When Co3Pd2Fe3 intermetallic (P3m1) is calculated with PBEsol, the DOS within ~0.2 eV of E_F is 1.216 states/eV per atom, the DOS spin polarization near E_F is -65.70 % and the largest single-site spin moment (m_max) is 2.643 μ_B.
We ran r2SCAN+rVV10 on Sr2TiSnO6 (strontium titanium tin oxide) (Fm-3m) (remark: doubtful) and found that its hole effective mass (harmonic mean over directions) is 1.108 m_0.
When Mg2CoCu3O6 (magnesium cobalt copper oxide) (Pm) (spins up-up-down) is calculated with r2SCAN (remark: doubtful), the ΔE with respect to the parallel-spin start is -55.66 meV per Co atom.
When Fe3CoSi4 (iron cobalt silicide) (R3) is calculated with MACE-MPA-0 (machine-learned potential), the min. optical phonon freq. at Γ (imag. as negative) is 175.2 cm-1.
When LaCo2SiN (Cmcm) is calculated with MACE-MPA-0 (machine-learned potential), the min. optical phonon freq. at Γ (imag. as negative) is 82.96 cm-1.
When Sb2WO6 (C2/m) is calculated with PET-OMat-S (machine-learned potential) (remark: without LO-TO splitting), the highest phonon wavenumber at q = 0 (without LO–TO splitting) is 883 cm-1. Experimentally, Sb2WO6 (P-1) has a highest zone-centre phonon of 884 cm⁻¹ (nanostructure, 295 K, Raman).
We ran PET-OMat-S (machine-learned potential) on HfPdCuIn intermetallic (F-43m) and found that its incompressibility is 131 GPa.
We ran r2SCAN on AlIn2N2P (P3m1) and found that its average volume per atom is 16.6 Å³/atom.
We ran LDA (VWN) on VBiO3 (vanadium bismuth oxide) (Pm-3m) (remark: not the ground state) and found that its DOS within ~0.2 eV of E_F is 0.589 states/eV per atom and its largest single-site spin moment (m_max) is 0.000 μ_B.
When CdSnO2 (cadmium tin oxide) (Pmn2_1) (+1.5% uniaxial strain along [010], other dimensions held) is calculated with r2SCAN+rVV10, the ⟨d_NN⟩ is 2.248 Å, the min. Sn–1NN distance is 2.161 Å and the longest Sn bond length in the first coordination shell is 2.167 Å.
We ran LDA (VWN) on C15 TaCo2 (Fd-3m) and found that its DOS within ~0.2 eV of E_F is 1.501 states/eV per atom, its DOS spin polarization near E_F is -15.97 % and its largest single-site spin moment (m_max) is 0.312 μ_B.
We ran PET-OMat-S (machine-learned potential) on BeHg2SSe2 (P3m1) and found that its average volume per atom is 20.2 Å³/atom.
When La3NiN3 (lanthanum nickel nitride) (P4/mmm) is calculated with PBEsol, the min. optical phonon freq. at Γ (imag. as negative) is 77.48 cm-1.
When YSc6InN8 (yttrium scandium indium nitride) (C2/m) is calculated with PBEsol, the hole effective mass (harmonic mean over directions) is 0.379 m_0.
We ran HSE06+D3 on tellurite (tellurium(IV) oxide) and found that its a is 5.458 Å, its unit cell dimension b is 5.593 Å, its length of lattice vector c is 12.34 Å, its ρ_calc is 5.629 g/cm^3, its ⟨d_NN⟩ is 1.893 Å and its min. O–1NN distance is 1.889 Å. Experimentally, it has a = 5.464, b = 5.607, c = 12.035 Å (diffraction, on the paper's own axes) and a density of 5.9 g/cm³ (tellurite, specific gravity of mineral).
When C6H4S4 (P-1) is calculated with HSE06+D3(BJ) (remark: doubtful: the cell isn't fully relaxed), the calculated smallest direct gap is 2.671 eV and the hole effective mass (harmonic mean over directions) is 2.402 m_0.
When D022 niobium trialuminide (I4/mmm) is calculated with TM, the ΔH_f is -0.44 eV atom⁻¹.
When silicon(IV) oxide (C2) is calculated with non-SCC DFTB (tight binding), the average volume per atom is 16.2 Å³/atom. In experiments on SiO2 (P3221), the volume is 12.54 Å³/atom (diffraction).
We ran MACE-MPA-0 (machine-learned potential) on BeZnHgSe3 (beryllium zinc mercury selenide) (Cm) and found that its ΔH_f is -0.55 eV atom⁻¹.
We ran SG4 on Sc5Cu4Al intermetallic (P4/mmm) and found that its DOS within ~0.2 eV of E_F is 0.709 states/eV per atom.
We ran r2SCAN on cubic SrSnO3 (Pm-3m) (+3% biaxial strain in the (111) plane, other dimensions held) (remark: doubtful) and found that its hole effective mass (harmonic mean over directions) is 1.176 m_0.
When Ta2Ni2AlIn (P-4m2) is calculated with HSE06, the average volume per atom is 16.5 Å³/atom.
When Sc6Si2BC (C2/m) is calculated with PBEsol, the DOS within ~0.2 eV of E_F is 0.887 states/eV per atom.
When La2Pd3CuIn4 intermetallic (P-4m2) (on the lattice of La2Pd3CuAl4) is calculated with vdW-DF-cx, the calculated band gap is 0.00 eV.